Simulation summary

trigonal GaInO6Sc2 [P-3m1, #164], ε = -3% along [0001], all other strain components zero; r2SCAN meta-GGA; strain energy 10.29 meV per atom; uniaxial stress σ (positive in tension) -8.738 GPa
MnIrPtAu [Pmmm]; HSE06 hybrid DFT (remark: not the ground state; without LO-TO splitting); highest-frequency Γ mode without LO–TO splitting 210 cm^-1
anatase HfO2 [I41/amd]; GGA-PBEsol; lowest q = 0 optical phonon frequency ν_opt (minus sign if imaginary) 115.5 cm^-1
Sc2CS [R-3m]; LDA (VWN); density of states within about 0.2 eV of the Fermi energy 0.078 states/eV per atom
monoclinic GaIn3Sb4 [Pm, #6]; PET-MAD-S 1.6+D3(BJ) (machine-learned potential); bulk modulus B_0 45 GPa
trigonal cesium zirconium bromide [P-3m1, #164]; PET-OMAD-S (machine-learned potential); V/N 34.5 A^3/atom
tetragonal AgAl6La [P4/mmm, #123], at the lattice parameters of SrAgAl6; r²SCAN-L; density of states within about 0.2 eV of the Fermi energy 0.297 states/eV per atom
orthorhombic Mg2SnTe3 [Immm, #71]; r2SCAN meta-GGA; electron effective mass m* 0.26 m_e
tetragonal Ba2Lu2O5 [P4/mmm, #123], at 4 GPa; r2SCAN meta-GGA; unit cell dimension a 4.273 angstrom; length of lattice vector c 8.160 angstrom; theoretical density 7.854 g/cm3; ⟨d_NN⟩ 2.279 angstrom; shortest bond length from Ba to its first coordination sphere 2.750 angstrom; largest Ba–ligand distance in the first coordination shell 3.175 angstrom
cubic tantalum carbide; OFR2; V/N 11.1 A^3/atom; vs measured: volume 11.04 Å³/atom (diffraction)
GaAl2NP2 [Imm2], at 1.5 GPa; r2SCAN meta-GGA; largest Al–ligand distance in the first coordination shell 1.877 angstrom; relative volume variation -1.317 %
tetragonal NbO4Sr2 [I4/mmm, #139], at 20 GPa; MACE-MPA-0 (machine-learned potential); V/N 13.3 A^3/atom